## Zr5Co (P4/mmm)
PBEsol results
volume: 19.9 Å³ per atom

## MoWGe4 (Cmmm), at 6 GPa
PET-OMat-S (machine-learned potential) results
volume: 14.9 Å³ per atom

## SrLaAu2P2 (P-3m1), -1.2% uniaxial strain along [11-20]
HSE12s results
volume: 22.6 Å³ per atom

## La2AgCuSi2 (P-6m2)
r²SCAN+D4 results
volume: 22.4 Å³ per atom

## zinc-blende InP (F-43m), +1% biaxial strain in the (110) plane
CHGNet 0.3.0 (machine-learned potential) results
volume: 26.6 Å³ per atom
measured: unstrained InP (F-43m): volume 25.41 Å³/atom (diffraction)

## LiNb3O8 (C2/c)
HISS results
volume: 11.3 Å³ per atom
measured: LiNb3O8 (P21/c): volume 11.39 Å³/atom (diffraction)

## PdAg3 (Pm-3m)
EAM (force field) results
volume: 16.3 Å³ per atom

## Ta2WTi (F-43m)
EAM (force field) results
volume: 17.2 Å³ per atom

## ilmenite NiTiO3 (R-3)
HSE06 results
remark: not the ground state
volume: 10.0 Å³ per atom
measured: volume 10.08 Å³/atom (diffraction)

## CsAg2I3 (Immm)
MS1 results
volume: 40.0 Å³ per atom
measured: CsAg2I3 (Pnma): volume 39.52 Å³/atom (diffraction)

## LiVOsSi (F-43m)
PBEsol results
volume: 12.4 Å³ per atom

## IrRu (Pmmn)
MACE-MPA-0 (machine-learned potential) results
volume: 14.2 Å³ per atom

## RhPdCuAl (F-43m), +2% biaxial strain in the (111) plane
PET-OMAD-S (machine-learned potential) results
volume: 13.4 Å³ per atom

## Pt2Cu3 (R-3m), -2.4% biaxial strain in the (0001) plane
HSE06 results
volume: 13.0 Å³ per atom

## InB3N4 (P-43m), at 3 GPa
GFN1-xTB (tight binding) results
volume: 8.1 Å³ per atom

## CaY2O4 (Fd-3m)
HSE06 results
volume: 15.7 Å³ per atom

## chalcopyrite MgSiN2 (I-42d), +2% biaxial strain in the (001) plane
vdW-DF2 results
volume: 11.2 Å³ per atom

## WNi2 (Immm)
HISS results
volume: 11.9 Å³ per atom

## Zn2Ge2P2SbAs (P1), +2.4% biaxial strain in the (001) plane
LDA results
volume: 22.5 Å³ per atom

## V2Cr3 (I4/mmm)
PBEsol results
volume: 11.8 Å³ per atom

## In (I4/mmm)
AM05 results
volume: 25.6 Å³ per atom
measured: volume 25.49 Å³/atom (diffraction)

## Sn7Si (R3m), +1.5% biaxial strain in the (11-20) plane
PET-OMAD-S (machine-learned potential) results
volume: 33.4 Å³ per atom

## MoNi (P21/m)
PET-OMat-S (machine-learned potential) results
volume: 13.1 Å³ per atom

## NaSbSe2 (R-3m)
HSE06 results
volume: 25.8 Å³ per atom

## Fe3PbSb2 (P-6m2)
r2SCAN results
volume: 19.7 Å³ per atom

## Li2MgSnSe4 (P2/m)
PBEsol results
volume: 20.4 Å³ per atom

## SrLaPdIn (F-43m)
r²SCAN+SOC results
volume: 28.5 Å³ per atom

## Hf4Ga3Si5 (Cm)
vdW-DF3-opt2 results
volume: 16.7 Å³ per atom

## Zr2TiNi (P4/mmm)
SOGGA results
volume: 17.5 Å³ per atom

## TiV2Si2 (P4/mbm)
SOGGA11 results
volume: 14.5 Å³ per atom

## MoO3-II (P21/m), +1.5% biaxial strain in the (001) plane
rVV10 results
volume: 13.0 Å³ per atom
measured: unstrained MoO3 (Pnma): volume 12.69 Å³/atom (diffraction)

## Hf2TiN (P63/mmc)
MACE-MPA-0 (machine-learned potential) results
volume: 16.3 Å³ per atom